## cubic antiperovskite Ca₃NSb, -0.8% uniaxial strain along [001]
PBEsol results
VRH shear modulus G: 54.12 GPa
polycrystalline Young's modulus (Hill): 126.6 GPa
energy relative to the unstrained structure: 0.581 meV/atom
applied uniaxial stress (σ > 0 for tension): -1.048 GPa
Poisson's ratio (Voigt–Reuss–Hill average): 0.170

## B3 beryllium telluride, at 2 GPa
PBEsol results
VRH shear modulus G: 42.24 GPa
polycrystalline Young's modulus (Hill): 105.0 GPa
C11: 108.5 GPa
C12: 47.89 GPa
C44: 52.75 GPa
experiment: BeTe (F-43m): C11 89 GPa (film, Raman frequencies of folded acoustic phonons)

## cubic MgRu₂ (Fd3̄m, #227)
MACE-MPA-0 (machine-learned potential) results
VRH shear modulus G: 45.86 GPa
polycrystalline Young's modulus (Hill): 126.0 GPa
C11: 209.3 GPa
C12: 144.8 GPa
C44: 58.08 GPa
Poisson's ratio (Voigt–Reuss–Hill average): 0.374

## trigonal CdP₂O₆ (cadmium metaphosphate) (P3̄1m, #162)
PBEsol results
VRH shear modulus G: 89.82 GPa
polycrystalline Young's modulus (Hill): 231.0 GPa
C11: 439.4 GPa
C12: 151.6 GPa
C13: 82.94 GPa

## TaWMoP3 (P-6)
PET-OMAD-S (machine-learned potential) results
VRH shear modulus G: 114.4 GPa
polycrystalline Young's modulus (Hill): 292.1 GPa
C11: 293.8 GPa
C12: 132.3 GPa
C13: 186.9 GPa
C33: 428.1 GPa

## zinc blende ZnTe
PBEsol results
VRH shear modulus G: 24.47 GPa
polycrystalline Young's modulus (Hill): 63.31 GPa
C11: 72.22 GPa
C12: 40.45 GPa
C44: 32.71 GPa
Poisson's ratio (Voigt–Reuss–Hill average): 0.293
experiment: shear modulus 23.5 GPa, Young's modulus 60 GPa (polycrystal, 298 K), C11 71.3 GPa (cubic), C12 40.78 GPa (cubic, single crystal, 298 K, constant E), C44 31.3 GPa (B3, single crystal, 295 K), Poisson's ratio 0.3

## cubic trivanadium silicide
PET-OMAD-S (machine-learned potential) results
VRH shear modulus G: 86.07 GPa
polycrystalline Young's modulus (Hill): 224.1 GPa
C11: 315.1 GPa
C12: 125.2 GPa
C44: 80.63 GPa
Poisson's ratio (Voigt–Reuss–Hill average): 0.302
experiment: Young's modulus 213 GPa (ultrasonic), C11 287.3 GPa (A15, single crystal, 298 K), C12 151 GPa (single crystal, 77 K, ultrasonic), C44 81 GPa (300 K), Poisson's ratio 0.298

## defect chalcopyrite HgAl2Se4 (I-4)
PBEsol results
VRH shear modulus G: 20.21 GPa
polycrystalline Young's modulus (Hill): 51.20 GPa
C11: 53.24 GPa
C12: 23.81 GPa
C13: 30.66 GPa

## CdZn3S4 (Cm)
PBEsol results
VRH shear modulus G: 28.00 GPa
polycrystalline Young's modulus (Hill): 74.42 GPa
Poisson's ratio (Voigt–Reuss–Hill average): 0.329
polycrystalline P-wave velocity: 4.994 km s⁻¹
polycrystalline shear wave velocity: 2.522 km s⁻¹

## tetragonal SrMgO₂ (P4/mmm, #123)
PBE+D3(BJ) results
VRH shear modulus G: 73.61 GPa
polycrystalline Young's modulus (Hill): 180.4 GPa
Poisson's ratio (Voigt–Reuss–Hill average): 0.225
polycrystalline P-wave velocity: 6.965 km s⁻¹
polycrystalline shear wave velocity: 4.148 km s⁻¹
Debye temperature derived from elastic moduli: 567.7 K

## tetragonal CdZnS₂ (P4̄m2, #115)
PET-OMAD-S (machine-learned potential) results
VRH shear modulus G: 24.40 GPa
polycrystalline Young's modulus (Hill): 65.31 GPa
C11: 105.8 GPa
C12: 35.93 GPa
C13: 58.13 GPa
C33: 89.83 GPa

## zinc-blende GaAs (F-43m), at 2 GPa
PBEsol results
VRH shear modulus G: 44.01 GPa
polycrystalline Young's modulus (Hill): 111.3 GPa
C11: 118.8 GPa
C12: 58.66 GPa
C44: 56.79 GPa
experiment: GaAs (F-43m) at ambient pressure: shear modulus 48.7 GPa, Young's modulus 119 GPa (single crystal); GaAs (zinc blende, F-43m) at ambient pressure: C12 53.8 GPa (300 K), C44 59.5 GPa (single crystal, 300 K); GaAs (β-ZnS type, F-43m) at ambient pressure: C11 118.77 GPa (single crystal, 298 K)